Computed values

With GLLB-SC, we obtain for tetragonal BaTiO3 (P4mm, no. 99) a calculated smallest direct gap of 4.168 eV. Measurements on it find a smallest direct gap of 3.13 eV (tetragonal, single crystal, 298 K, from k^2 extrapolation, optical absorption edge).
With PET-OMat-S (machine-learned potential), we obtain for GaAl2AsSb2 (Imm2, no. 44) (at a pressure of 4.5 GPa) a softest optical mode frequency at q = 0 (negative if unstable) of 54.22 cm⁻¹.
With PBEsol, we obtain for scheelite-type ZrGeO4 ([001] axis strained by +2.25%, remaining dimensions unchanged) (remark: doubtful) a harmonic average of the effective mass of holes over crystal directions of 1.504 m_e.
Calculations on Th5Sn3 (P63/mcm, no. 193) with PET-OMat-S (machine-learned potential) yield a volume of 31 Å³ per atom. In experiments on Th5Sn3 (P63/mcm), the volume is 30.53 Å³/atom (diffraction).
With PBEsol, we obtain for HfWO4 (P4/mmm, no. 123) (+0.75% uniaxial deformation along [001]) a lattice parameter along the a axis of 3.535 Å, a unit-cell edge length c of 4.904 Å, a mass density of 11.55 g/cm^3, an avg. NN distance rNN of 2.134 Å, a minimum first-shell coordination distance d_min of Hf of 2.178 Å and a first-shell Hf bond distance (max.) of 2.178 Å.
With PBE, we obtain for Li2Ca2SbAs (Pmm2) (remark: without LO-TO splitting) a highest Γ-point phonon frequency of 434 cm⁻¹.
With PBEsol, we obtain for BaMo6S8 (R-3, no. 148) (-0.8% isotropic strain within the (0001) plane) a lattice parameter along the a axis of 9.083 Å, a unit-cell edge length c of 11.77 Å, a mass density of 5.746 g/cm^3, an avg. NN distance rNN of 2.431 Å, a minimum first-shell coordination distance d_min of S of 2.366 Å and a first-shell S bond distance (max.) of 2.546 Å. Experimentally, unstrained BaMo6S8 (rhombohedral, R-3) has a = 9.31, c = 11.7 Å (hexagonal axes).
Calculations on Pb2CGe (P-4m2, no. 115) with r2SCAN yield a single-crystal elastic constant C13 of 47.34 GPa, a single-crystal elastic constant C33 of 76.23 GPa, a single-crystal elastic constant C44 of 30.69 GPa, an isotropic Poisson ratio (VRH) of 0.346, a longitudinal sound velocity vl (polycrystalline) of 3.197 km s⁻¹ and a vt (polycrystal) of 1.551 km s⁻¹.
With PBE, we obtain for CoAgInSb (Pmn21, no. 31) a volume of 20 Å³ per atom.
With PET-OMAD-S (machine-learned potential), we obtain for SnSi4C5 (Cm, no. 8) a softest optical mode frequency at q = 0 (negative if unstable) of 151.2 cm⁻¹.
With LDA, we obtain for Pd2Ag7Cu3Sn4 (Pm, no. 6) a mean density of states in a window of roughly ±0.4 eV centred on EF of 0.313 states/eV per atom.
Calculations on InSbO4 (P-4m2) with PBEsol yield a mass density of 7.299 g/cm^3, an avg. NN distance rNN of 2.062 Å, a lattice parameter along the a axis of 3.550 Å, a unit-cell edge length c of 5.424 Å and an average of the 4 shortest interatomic distances from the Sb site of 2.014 Å. As measured, InSbO4 (monoclinic) has a density of 6.89 g/cm³.